Computed values

formula  symmetry  case  functional  result  measured
Cs3LuBr6  #167  -  r2SCAN meta-GGA  net magnetic moment μ 0.00 μB/atom  -
Cs3AgS2  #167  -  r2SCAN+rVV10  ΔH_f -1.06 eV/atom  -
La2MoO6  #189  -  r2SCAN meta-GGA  ΔH_f -2.71 eV/atom  -
K2Cr3SbO8  #2  -  r2SCAN+U  net magnetic moment μ 0.00 μB/atom  -
Ho5Ni3Be  Pnma  -  a learned potential, on a structure that the potential relaxed and DFT didn't  equilibrium volume V_0 from ML force field relaxation only (no DFT relaxation) 20.58 Å³ per atom; E_f (MLIP energy and geometry, not DFT-relaxed) -0.266 eV/atom; MLP-predicted formation energy with respect to competing phases for a structure relaxed by the MLP only, without DFT 66 meV/atom  -
LuCuMo2O8  #2  temperature: 1200  PET-MAD corrected by r2SCAN, by classical dynamics at 300 K  linear CTE at 300 K (MD, DFT-corrected potential) 11.0 10⁻⁶/K  -
MnNbCl6  #148  -  r2SCAN+U+rVV10  ΔH_f -1.50 eV/atom  -
PbTcO3  Imma  -  DFT (PBEsol)  theoretical band-gap energy 0.30 eV  -
Rb3CuC4  #166  -  r2SCAN meta-GGA  average volume per atom 26.8 Å³ per atom  -
Bi2CuO2I3  P4/nmm  -  r2SCAN meta-GGA  r2SCAN-calculated ε_inf 6.81  -
MnFeO2  #62  -  r2SCAN+U  maximum on-site magnetic moment 4.08 μ_B; magnetization 0.00 T; energetic preference for ferromagnetism over the lowest-lying alternative ordering -71 meV per magnetic atom  -
rhombohedral yttrium oxide fluoride  #166  -  r2SCANh  ΔH_f -4.25 eV/atom  formation enthalpy -1235 kJ/mol (powder, 298 K, oxide melt drop solution calorimetry)
K2SnSe3  P-1  -  HSE06 hybrid DFT  average volume per atom 34.9 Å³ per atom  -
PbGeF8  #148  -  r2SCAN meta-GGA  theoretical density 5.94 g/cm3; energy above the convex hull of competing phases 26 meV/atom; cohesive energy 3.64 eV/atom  -
CsAgFe2Te4  #3  -  r2SCAN+rVV10  average volume per atom 35.2 Å³ per atom  -
FeScF8  #225  -  r2SCAN+U  theoretical density 3.37 g/cm3; energy above the convex hull of competing phases 163 meV/atom  -
Zn4TlAs3  #38  -  r2SCAN+rVV10  average volume per atom 21.8 Å³ per atom  -
Al(SO4)F  I212121  -  r2SCAN meta-GGA  theoretical density 3.02 g/cm3; cohesive energy 4.90 eV/atom  -
(CO2)(Cl2)  C2/m  -  r2SCAN+D4  theoretical density 1.87 g/cm3; energy above the convex hull of competing phases 22 meV/atom  -
VSbO4  I41md  element: V  PBEsol+U+V  mean Hubbard parameter U from linear-response calculations 6.36 eV; mean extended Hubbard parameter V for metal–ligand pairs (linear response) 1.22 eV; d-projected weight at the valence-band maximum (VBM) within PBEsol+U+V 22 %  -
Tm2Ni8Be9  #166  -  DFT (PBE)  average volume per atom 10.9 Å³ per atom  -
Tl4WO5  #79  no spin  r2SCAN meta-GGA  average volume per atom 18.2 Å³ per atom  -
AuVF7  #8  -  r2SCAN+U  ΔH_f -2.16 eV/atom  -
LuTaO4  I41/a  start: r²SCAN  GW (G0W0@r2SCAN)  theoretical band-gap energy 6.58 eV  -
NaAgMnTe2  #43  -  r2SCAN meta-GGA  theoretical density 4.85 g/cm3; energy above the convex hull of competing phases 50 meV/atom; cohesive energy 2.93 eV/atom  -
Ag3P2O7  #35  -  r2SCAN meta-GGA  theoretical density 4.42 g/cm3; cohesive energy 4.39 eV/atom  -
zirconium silicon telluride (ZrSiTe)  #129  -  r2SCAN meta-GGA  average volume per atom 23.3 Å³ per atom  volume 21.58 Å³/atom (diffraction)
K2PtS2  #71  -  HSEsol  theoretical band-gap energy 2.36 eV  -
KCoO2  #129  -  a Pourbaix diagram (r2SCAN+U, with tabulated energies of ions and oxides)  maximum fraction of atoms other than O and H dissolved or released as gas at pH 0 between 1.23 and 1.8 V 100 %; PBR based on oxygen-containing solid products at the largest decomposition driving force (pH 0, 1.23 to 1.8 V) 0.0; max. ΔG_pbx (pH 0, 1.23 to 1.8 V) 0.64 eV/atom  -
Cs2Mg4Cd13  #160  -  r2SCAN meta-GGA  ΔH_f -0.05 eV/atom  -
LuAuS2  #166  -  DFT (PBE)  net magnetic moment μ 0.00 μB/atom  -
LaRh2O6  #162  -  r2SCAN meta-GGA  theoretical density 6.10 g/cm3; energy above the convex hull of competing phases 62 meV/atom; cohesive energy 5.18 eV/atom  -